First-principles data

MgSb2Si in Pna21, No. 33 was studied in PET-MAD-S 1.6 (machine-learned potential), where its volume equals 30.3 A^3/atom.
beta-MoNi4 (biaxial ε_∥ = +1%, (001) plane) was studied in PBE, where its volume equals 11.8 A^3/atom. As measured, unstrained MoNi4 (I4/m) has a volume of 11.66 Å³/atom (diffraction).
rock-salt GeC in Fm-3m (+1.5% biaxial strain in the (001) plane) was studied in PBEsol, where its lowest zone-centre optic mode frequency (negative when imaginary) equals 29.47 cm-1.
Within rVV10, a nanosheet of GeO4Sn3 is found to have a calculated direct band gap of 2.649 eV.
Within PBEsol, HfN4VZr2 in Pmm2, No. 25 (non-spin-polarized) (remark: doubtful: it includes the strain energy of another functional's geometry) is found to have a relative energy vs. FM start of 20.46 meV per V atom.
GeSn in Cm, No. 8 was studied in PET-OMAD-S (machine-learned potential), where its volume equals 28.6 A^3/atom.
Cd2SSe in P-4m2, No. 115 was studied in HSE06, where its calculated direct band gap equals 1.809 eV.
Within AM05, Au3CdSn in P3m1, No. 156 (+2.4% shear, axes [11-20] and [0001]) is found to have a DOS within ~0.2 eV of E_F of 0.288 states/eV per atom.
MoReSSe3 in P3m1, No. 156 was studied in PBEsol, where its magnetic moment equals 0.00 Bohr magnetons per atom.
Hf2O8TiZr in Pm, No. 6 (uniaxial [010] strain of -0.8%) was studied in PET-MAD-S 1.6 (machine-learned potential), where its volume equals 11.2 A^3/atom.
Within SevenNet-l3i5 (machine-learned potential), Hg3Se2Te in Imm2, No. 44 (remark: without LO-TO splitting) is found to have a highest Γ-point phonon frequency of 158 cm-1.
Within PBEsol, Ag2AlInSe4 in C2, No. 5 is found to have a lattice constant a of 8.467 angstrom, a length of lattice vector b of 11.45 angstrom, a lattice parameter c of 5.987 angstrom, a density of 5.448 g/cm³ and an average nearest-neighbor distance of 2.483 angstrom.